Simulation summary

SevenNet-0 (machine-learned potential) gives V3CoNi2Si3 [P3m1] a volume of 13.7 Å^3/atom. DFT-PBEsol gives Tl2CaPbBr6 [Fm-3m] a calculated E_gap of 2.76 eV. GW (G0W0 from r²SCAN) gives Ca2SnTe3 [P-3m1] a calculated E_gap of 2.02 eV. PET-OMat-S (machine-learned potential) gives Ti5MoSi2 [P-4m2] a formation enthalpy of -0.48 eV per atom. r²SCAN+D3(BJ) gives SeO2Cl2 [Fdd2] (under 4 GPa) a longest Se–neighbour distance in the first coordination sphere of 1.604 angstrom and a relative change in volume ΔV/V0 of -17.47 %. DFT-r2SCAN predicts that HfZr7C4N [R3m] has a calculated E_gap of 0.00 eV. DFT (LDA) predicts that C9H6AuClN3PS3 [P-1] (under 4 GPa) has a hole effective mass (harmonic mean over directions) of 1.618 mₑ. As measured, BaAl2O4 (P63) has an optical gap of 6.5 eV (roughly, at 10 K, by ultraviolet excitation spectroscopy, on a powder). DFT-HSE06 gives paraelectric BaAl2O4 (+1.2% uniaxial strain parallel to [0001]) a calculated E_gap of 5.64 eV. GW (G0W0 from HSE06) gives MgCdZnSe3 [P63mc] a strong-absorption onset (α = 10 μm⁻¹) of 3.940 eV, a R(589 nm) of 16.41 %, an optical constant n at 589 nm of 2.362, an optical constant k at λ = 589 nm of 0.000, an optical constant n at 193 nm of 2.476 and an optical constant k at λ = 193 nm of 1.490. DFT-r2SCAN predicts that Cu5Sn [Cmmm] has a N(E) within ~0.2 eV of EF of 0.274 states/eV per atom. DFT-r2SCAN predicts that PdIrNi2Ge2 [P-6m2] has a density of 11.64 g/cm3, an average nearest-neighbor distance ⟨dNN⟩ of 2.480 angstrom, a cell length a of 4.188 angstrom, a unit-cell edge length c of 5.273 angstrom and an average distance from the Ir site to its 11 nearest neighbors of 2.645 angstrom. DFT-HSE06 predicts that HfZrMo4O16 [C2] (under biaxial strain of -1% in the (001) plane) has a strong-absorption onset (α = 10 μm⁻¹) of 4.718 eV, a R(589 nm) of 14.79 %, an optical constant n at 589 nm of 2.250, an optical constant k at λ = 589 nm of 0.000, an optical constant n at 193 nm of 2.451 and an optical constant k at λ = 193 nm of 1.545. DFT-HSE06 predicts that Li2CuPS4 [I-42m] has a calculated lowest direct bandgap of 3.124 eV and a hole effective mass (harmonic mean over directions) of 1.834 mₑ. PET-OMat-S (machine-learned potential) predicts that SiCoGe [Pnma] (+1% uniaxial strain parallel to [010]) has an elastic strain energy of 0.605 meV/atom and a uniaxial stress (tension positive) of 1.297 GPa. DFT-r2SCAN predicts that Ag4SiGeS6 [P1] (remark: doubtful) has a hole effective mass (harmonic mean over directions) of 1.465 mₑ. EAM (force field) gives Ti5Co4Ag [P4/mmm] (+1.5% uniaxial strain parallel to [110]) (remark: doubtful: it relaxed to a cell whose proportions differ from the given one's by over 8%) an elastic strain energy of 0.630 meV/atom and a uniaxial stress (tension positive) of 0.820 GPa.